Simulation summary

GGA-PBEsol gives CuCrS2 (R3m) a mean atomic volume of 17.7 Å³ per atom. As measured, CuCrS2 (R3m) has a volume of 16.35 Å³/atom (300 K, diffraction).
PET-OMat-S (machine-learned potential) predicts that RbNaPb2P2 (P3m1) has a mean atomic volume of 31.2 Å³ per atom.